Simulation summary

Within r2SCAN meta-GGA, Bi1 O4 Y1 (I4₁/amd) ((001) biaxial strain, ε = -0.8%) is found to have a lattice parameter a of 7.254 Å, a c lattice constant of 7.033 Å, a mass density of 6.496 g/cm³, a ⟨dNN⟩ of 2.042 Å, a min. O–1NN distance of 1.995 Å and a d_max from O to its first coordination shell of 1.995 Å. Within r2SCAN+D3(BJ), C₁₂H₁₈Cd₂Cl₄N₆S₂ (P1̄) is found to have a lattice parameter a of 7.684 Å, a lattice constant b of 8.606 Å, a c lattice constant of 8.714 Å, a mass density of 2.150 g/cm³ and a ⟨dNN⟩ of 1.341 Å. Experiment gives it a = 7.744, b = 8.687, c = 8.756 Å (single crystal, 150 K, single-crystal X-ray diffraction, on the paper's own axes). gamma-Na₂UF₆ was studied in DFT (PBEsol), where its lattice parameter a equals 4.024 Å, its lattice constant b equals 5.536 Å, its c lattice constant equals 11.27 Å, its mass density equals 5.264 g/cm³ and its ⟨dNN⟩ equals 2.280 Å. When it is measured, the density is 5.06 g/cm³ (γ, orthorhombic, X-ray diffraction). Co3Pt2 (P-3m1) was studied in DFT (PBEsol), where its lattice parameter a equals 2.631 Å, its c lattice constant equals 21.13 Å, its mass density equals 14.86 g/cm³, its ⟨dNN⟩ equals 2.502 Å, its min. Pt–1NN distance equals 2.607 Å and its d_max from Pt to its first coordination shell equals 2.885 Å.